Computed values

When trigonal ordered In0.125Ga0.875Se0.75S0.25 [P3m1] is calculated with rVV10, the mean atomic volume is 25.4 Å³ per atom.
We ran rVV10 on triclinic HInSe [P-1] and found that its mean atomic volume is 24.9 Å³ per atom.
We ran r2SCAN+D4 on BaLuO6Br [P312] and found that its mean atomic volume is 15.5 Å³ per atom.
When delta-NW [P-6m2] is calculated with SOGGA, the mean atomic volume is 10.0 Å³ per atom. In the lab, it shows a volume of 10.23 Å³/atom (diffraction).
We ran BEEF-vdW on tetragonal AgGaHg2Te4 [I-42m] (ε_biax = +2.4% in the (001) plane) and found that its mean atomic volume is 35.9 Å³ per atom.
When rhombohedral ordered Ge0.25Si0.75 [R3m] is calculated with vdW-DF3-opt1, the mean atomic volume is 20.8 Å³ per atom.
We ran HSE06 on monoclinic ordered ZnSnAs1.5Sb0.5 [C2] (ε_biax = -0.8% in the (001) plane) and found that its mean atomic volume is 26.7 Å³ per atom.
When orthorhombic I3In2Na [Immm] is calculated with SCAN+rVV10, the mean atomic volume is 38.4 Å³ per atom.